PBEsol gives trigonal MgCd₂O₃ [P3̄m1, #164] a calculated band gap of 0.60 eV. PBE predicts that the (10-10) surface of wurtzite CuCl [P63mc] (9.9 Å film) has a calculated band gap of 1.24 eV. Experiment gives bulk CuCl (F-43m) a band gap of 3.31 eV. TPSS predicts that trigonal ReMoWO₉ [P3m1, #156] has a calculated band gap of 0.00 eV. PBEsol predicts that the orthorhombic HfTiNbN₃ (010) surface [Imm2, #44] (6.5 Å film) has a calculated band gap of 0.00 eV. PBEsol predicts that the trigonal ordered Ga₀.₅Al₀.₅As (112̄0) surface [P3m1, #156] (4.0 Å film) has a calculated band gap of 1.86 eV. RPBE+D3 gives the hexagonal gallium phosphide (112̄0) surface (11.5 Å film) a calculated band gap of 1.60 eV. In the lab, GaP (P63mc) shows a band gap of 2.19 eV (nanostructure, film, 10 K, photoluminescence excitation). PBEsol+D3(BJ) gives the fluorite-type Al₂Cu (110) surface (4.0 Å film) a calculated band gap of 0.00 eV. Experiment gives bulk Al2Cu (Al2Cu type, I4/mcm) a band gap of 0 eV (a metal, no gap). PBE+D3(BJ) gives an isolated sheet of monoclinic Hf₂VS₆ [C2/m, #12] (2 layers) a calculated band gap of 0.00 eV. LDA gives the laurionite-type HPbOBr (100) surface (10.9 Å film) a calculated band gap of 2.68 eV. GLLB-SC predicts that the chalcopyrite lithium gallium telluride (110) surface (6.8 Å film) has a calculated band gap of 3.10 eV. In the lab, bulk LiGaTe2 (I-42d) shows a band gap of 2.41 eV. WC predicts that the monoclinic HfMoN₂O₂ (110) surface [C2/m, #12] (11.2 Å film) (remark: doubtful: the cells may differ in a second way, such as a distortion that only some of them made, so their differences needn't come from the stated change) has a calculated band gap of 1.47 eV. HSE06 predicts that the orthorhombic Ga₃PAs₂ (010) surface [Imm2, #44] (18.0 Å film) has a calculated band gap of 1.70 eV. r²SCAN+D3(BJ) predicts that the tetragonal ordered Zr₀.₅Ti₀.₅O₂ (100) surface [I4̄m2, #119] (9.7 Å film) has a calculated band gap of 2.77 eV. Measurements on bulk Zr0.5Ti0.5O2 (alloy, Pbcn) find a band gap of 3.65 eV (diffuse reflectance at room temperature). LDA predicts that CsCl-type cesium bromide has a calculated band gap of 3.86 eV. As measured, it has a band gap of 7.18 eV. PBE gives cubic barium stannate a calculated band gap of 0.33 eV. In experiments on it, the band gap is 2.99 eV (cubic perovskite, single crystal, 300 K, optical absorption). HSE06 predicts that the (100) surface of HgGeSe2 [Pmn21] (3.9 Å film) (remark: doubtful) has a calculated band gap of 0.81 eV.